{"formula": "Ti4Bi2Sb5As", "sg": "Amm2", "xc": "DFT (r2SCAN)", "V/N [Å³/atom]": 22}
{"formula": "BeCd3Te2Se2", "sg": "Cmm2", "xc": "DFT (r2SCAN)", "V/N [Å³/atom]": 28}
{"formula": "intermetallic La2Ni2Al", "sg": "Immm", "xc": "DFT (PBEsol)", "V/N [Å³/atom]": 20}
{"formula": "K2S2O5", "sg": "P21/m", "xc": "hybrid DFT (HSE06)", "V/N [Å³/atom]": 18, "lab value": "volume 17.50 Å³/atom (diffraction)"}
{"formula": "intermetallic W3ZnCd2Al6", "sg": "Fmmm", "xc": "DFT (r2SCAN)", "V/N [Å³/atom]": 16}
{"formula": "Al2B3N5", "sg": "R3m", "case": "-0.75% (0001) biaxial strain", "xc": "DFT (LDA)", "V/N [Å³/atom]": 7}
{"formula": "ordered Ta2.5Nb0.5Si2", "sg": "P4/m", "xc": "r²SCAN+D3(BJ)", "V/N [Å³/atom]": 15}
{"formula": "defect chalcopyrite MnGa2S4", "case": "+1.5% (001) biaxial strain", "xc": "DFT (PBEsol)", "V/N [Å³/atom]": 21, "lab value": "unstrained MnGa2S4 (C2/c): volume 20.77 Å³/atom (diffraction)"}
{"formula": "magnesium aluminum selenide MgAl2Se4", "sg": "P-42m", "xc": "r²SCAN+D3(BJ)-ATM", "V/N [Å³/atom]": 25}
{"formula": "Ti2Ni", "sg": "I4/mmm", "case": "-1.2% biaxial strain in the (001) plane", "xc": "r²SCAN+rVV10", "V/N [Å³/atom]": 14, "lab value": "unstrained Ti2Ni (Fd-3m): volume 15.11 Å³/atom (diffraction)"}
{"formula": "intermetallic Mg3Pd6Ag2Au", "sg": "C2/m", "case": "-0.8% (001) biaxial strain", "xc": "DFT (PBEsol)", "V/N [Å³/atom]": 15}
{"formula": "strontium gold zinc silicide Sr2Au2ZnSi5", "sg": "Amm2", "xc": "vdW-DF", "V/N [Å³/atom]": 21}
{"formula": "CaCl2-type PtO2", "case": "under uniaxial strain of -3% in the [001] direction", "xc": "DFT (r2SCAN)", "V/N [Å³/atom]": 11}
{"formula": "Mg2SiO4", "sg": "P-3m1", "case": "+2% (0001) biaxial strain", "xc": "rigid-ion Morse (force field)", "V/N [Å³/atom]": 11, "lab value": "unstrained Mg2SiO4 (Pnma): volume 10.37 Å³/atom (298 K, diffraction)"}
{"formula": "rubidium thallium indium oxide Rb3Tl2InO6", "sg": "C2/m", "xc": "MACE-MPA-0 (machine-learned potential)", "V/N [Å³/atom]": 17}
{"formula": "HgZn3STe3", "sg": "P3m1", "case": "+1.6% (10-10) biaxial strain", "xc": "DFT (PBEsol)", "V/N [Å³/atom]": 28}
{"formula": "Au2MgSiO4", "sg": "C2/m", "xc": "DFT (PBEsol)", "V/N [Å³/atom]": 11}
{"formula": "barium manganese antimonide BaMn2Sb2", "sg": "I4/mmm", "case": "under uniaxial strain of +2% in the [100] direction", "xc": "hybrid DFT (HSE06)", "remark": "not the ground state; doubtful", "V/N [Å³/atom]": 30}
{"formula": "CaFI", "sg": "P4/nmm", "xc": "PET-MAD-S 1.6 (machine-learned potential)", "V/N [Å³/atom]": 25}
{"formula": "strontium iridium boride SrIr2B2", "sg": "Fddd", "xc": "DFT (LDA)", "V/N [Å³/atom]": 15, "lab value": "volume 15.19 Å³/atom (diffraction)"}
{"formula": "zirconium niobium boride ZrNbB4", "sg": "Immm", "xc": "DFT (PBEsol)", "V/N [Å³/atom]": 10}
{"formula": "BaSiP2O8", "sg": "C2/m", "xc": "DFT (r2SCAN)", "V/N [Å³/atom]": 13}
{"formula": "B11 TiAg", "case": "under uniaxial strain of +2.4% in the [110] direction", "xc": "SCAN", "V/N [Å³/atom]": 17, "lab value": "unstrained TiAg (P4/mmm): volume 17.17 Å³/atom (diffraction)"}
{"formula": "intermetallic LaAgCuGa3", "sg": "P-6m2", "xc": "PET-MAD-S 1.6 (machine-learned potential)", "V/N [Å³/atom]": 19}